Calculations on Ca4AuGa in P4/mmm, No. 123 with LDA+SOC yield a DOS near EF (about ±0.2 eV) of 0.704 states/eV per atom.
Calculations on MgCd2O3 in P-3m1 (+0.75% biaxial strain in the (0001) plane) with HSE06 yield a theoretical Eg^dir of 2.051 eV.
With PBEsol, we obtain for CuCNTe in R3m, No. 160 (remark: without LO-TO splitting) a maximum zone-center phonon frequency (no LO-TO splitting) of 2168 cm⁻¹.
With B3LYP, we obtain for PbGaAlO4 in P4/nbm (remark: without LO-TO splitting) a maximum zone-center phonon frequency (no LO-TO splitting) of 783 cm⁻¹.
Calculations on CdZn5S5Se in P3m1, No. 156 with PBEsol yield an incompressibility of 72 GPa.
Calculations on Ti2WNi in P4/mmm with HSE06 yield a formation energy per atom of -0.15 eV/atom.
With HISS+SOC, we obtain for Ta2GaC MAX phase in P63/mmc, No. 194 (under biaxial strain of +1.2% in the (0001) plane) a DOS near EF (about ±0.2 eV) of 0.334 states/eV per atom, a strain energy of 4.368 meV/atom and a mean biaxial stress (tension positive) of 3.880 GPa.
Calculations on Cs2Li4BiSb in Pmm2, No. 25 with HSEsol+SOC yield a min. optical phonon freq. at Γ (imag. as negative) of 32.77 cm⁻¹.
Calculations on BaZnO2 in R-3m (at 1 GPa) with HSE06 yield a theoretical Eg of 3.87 eV.
With PBEsol, we obtain for ZrCu2Ni2Ga in Imm2, No. 44 an incompressibility of 171 GPa.
In the lab, unstrained CdS (F-43m) shows a volume of 24.81 Å³/atom (diffraction). Calculations on rock-salt CdS in Fm-3m (-0.5% uniaxial strain along [110]) with PBEsol yield a volume of 19.7 Å^3/atom.
Calculations on InGa2AlAs4 in Pmm2, No. 25 (under biaxial strain of +0.8% in the (001) plane) with PET-OMAD-S (machine-learned potential) yield a volume of 24.3 Å^3/atom.